DFT results

Crystal; Space group; Case; expt.; Theory; Remark; Result
NbW(010); No. 65; 11.3 Å film; -; rMS-RPBEl; -; E_vac − EF 4.49 eV
Sn₂MnTe₄(110); No. 12; 11.7 Å film; -; TM; doubtful: it includes the strain energy of another functional's geometry; surface energy σ 0.43 J m-2
BaZnSe₂(101); No. 84; 8.5 Å film; -; DFT-LDA; -; calculated direct band gap 2.378 eV
Pt3Sn4; C2/m; (001) surface, 10.8 Å film; -; mBEEF; -; density of electronic states g(E) within roughly 0.2 eV on either side of the Fermi level 0.493 states/eV per atom
TaNbMo₂C₂; No. 156; neutral point defect Vac_C (next to 3 Mo and 3 Ta), 24-atom cell; -; DFT (PBEsol); -; density of electronic states g(E) within roughly 0.4 eV on either side of the Fermi level 0.545 states/eV per atom
YSeF; P63/mmc; Bi substituting for Se, 1 in 18; -; optB88-vdW; -; "net spin magnetisation per cell 1 μ_B; largest local spin magnetic moment μ_spin 0.466 μ_B"
Sc₂InN(101̄0); No. 194; 5.6 Å film; -; r2SCAN meta-GGA; -; surface energy σ 1.59 J m-2
Sr2AuIn6; P-3m1; Sn substituting for In, 1 in 36; -; HSE06 hybrid DFT; doubtful: the k-mesh, or the interpolation on it, may be too coarse; substitution energy E_sub -0.17 eV
CaBe2N2; I4/mcm; -; volume = 10.64 Å³/atom (diffraction); r2SCAN+D4; -; mean atomic volume 10.4 Å3/atom
Sc₂Co₂Si; No. 2; neutral point defect Vac_Si, 30-atom cell; -; DFT (PBEsol); doubtful: the average over energy may be far from the value at the Fermi level itself, and can even change the other way; density of electronic states g(E) within roughly 0.4 eV on either side of the Fermi level 0.917 states/eV per atom
Pt2GeSi2; P21/m; (010) surface, 5.4 Å film; -; HSEsol+SOC; doubtful: it includes the strain energy of another functional's geometry; surface energy σ 1.50 J m-2
Ag₄PtCu₃; No. 12; -; -; PET-OMat-S (machine-learned potential); -; incompressibility 121 GPa
YScAg₄; No. 65; neutral point defect Vac_Ag (next to 5 Ag, 2 Sc and 3 Y), 36-atom cell, from the pure elements; -; r2SCAN meta-GGA; -; defect formation enthalpy ΔHf 1.18 eV
CuGa₂AsSe₂(110); No. 36; 11.9 Å film; -; SG4; -; electron affinity (EA) 3.97 eV
CuAlGe; F-43m; (110) surface, 6.1 Å film; -; r2SCAN+D3(BJ)-ATM+SOC; -; surface energy σ 1.28 J m-2
La₂Pd₃AgP₄; No. 115; neutral point defect Vac_Pd (4-fold site), 40-atom cell; -; r2SCAN meta-GGA; -; density of electronic states g(E) within roughly 0.4 eV on either side of the Fermi level 0.316 states/eV per atom
PdNi₃B₂; No. 42; neutral point defect Vac_Pd, 36-atom cell; -; HSE06 hybrid DFT; -; density of electronic states g(E) within roughly 0.4 eV on either side of the Fermi level 0.372 states/eV per atom
vysotskite (PdS); -; point defect Ca_Pd (site 3 of 3), 1 in 16; -; HSE06 hybrid DFT; -; substitution energy E_sub -2.22 eV
Ti₃Cu₄Ge₂(101̄0); No. 189; 10.6 Å film; -; HISS; -; calculated band-gap energy 0.00 eV
Heusler Ni2MnSn; Fm-3m; (110) surface, 4.2 Å film; -; r2SCAN meta-GGA; -; "density of electronic states g(E) within roughly 0.2 eV on either side of the Fermi level 0.615 states/eV per atom; spin polarization P close to the Fermi level -3.72 %; largest local spin magnetic moment μ_spin 4.029 μ_B"
La₅SnGe₂; No. 69; -; -; HISS; -; density of electronic states g(E) within roughly 0.4 eV on either side of the Fermi level 0.886 states/eV per atom
ScAgGa; No. 194; point defect Ta_Sc, 1 in 12; -; HSE06 hybrid DFT; -; density of electronic states g(E) within roughly 0.4 eV on either side of the Fermi level 0.356 states/eV per atom
Ca₆SiGeO₂; No. 225; -; -; r2SCAN meta-GGA; -; incompressibility 65 GPa
Ti₂NbSi₆(001); No. 21; 6.6 Å film; -; HSE06 hybrid DFT; -; E_vac − EF 3.88 eV
Sr₃ZrAl₂O₉; No. 164; -; -; TASK; -; density of electronic states g(E) within roughly 0.4 eV on either side of the Fermi level 0.544 states/eV per atom
Ti₁₂ZnGa₃; No. 123; -; -; HSE06 hybrid DFT; -; density of electronic states g(E) within roughly 0.4 eV on either side of the Fermi level 0.780 states/eV per atom
Cu₂ZnAlGa; No. 42; -; -; SevenNet-l3i5 (machine-learned potential); -; "Hill shear modulus 23.41 GPa; modulus of elasticity (Hill average) 64.99 GPa; maximum zone-centre phonon frequency ω_max of the modelled cell 319.2 1/cm; enthalpy of mixing ΔH_mix from the Pmmn end members Cu₂ZnAl₂ and Cu₂ZnGa₂ -0.598 meV per atom; polycrystalline Poisson's ratio ν (Hill average) 0.388; polycrystalline longitudinal elastic wave velocity vl 4.459 km s⁻¹"
Ti₃Cu₂Al₄; No. 12; -; -; r2SCAN+rVV10; -; formation energy per atom -0.38 eV atom⁻¹
TiV3C2Ge2; P3m1; neutral V vacancy (site 3 of 3), 32-atom cell; -; HSE06 hybrid DFT; -; density of electronic states g(E) within roughly 0.4 eV on either side of the Fermi level 0.384 states/eV per atom
HfTaC₂; No. 156; point defect Mn_Hf (site 1 of 3), 1 in 9; -; DFT (PBEsol); doubtful: the cell isn't fully relaxed; "density of electronic states g(E) within roughly 0.4 eV on either side of the Fermi level 0.282 states/eV per atom; spin polarization P close to the Fermi level -3.73 %; net spin magnetisation per cell 1.864 μ_B; largest local spin magnetic moment μ_spin 2.107 μ_B"
hP12-WB₂; No. 194; vanadium dopant on a W site, 1 in 16; -; r2SCAN+rVV10; -; density of electronic states g(E) within roughly 0.4 eV on either side of the Fermi level 0.254 states/eV per atom
HfPd₂Au₆(001); No. 12; 12.3 Å film; -; HSE06 hybrid DFT; -; E_vac − EF 4.72 eV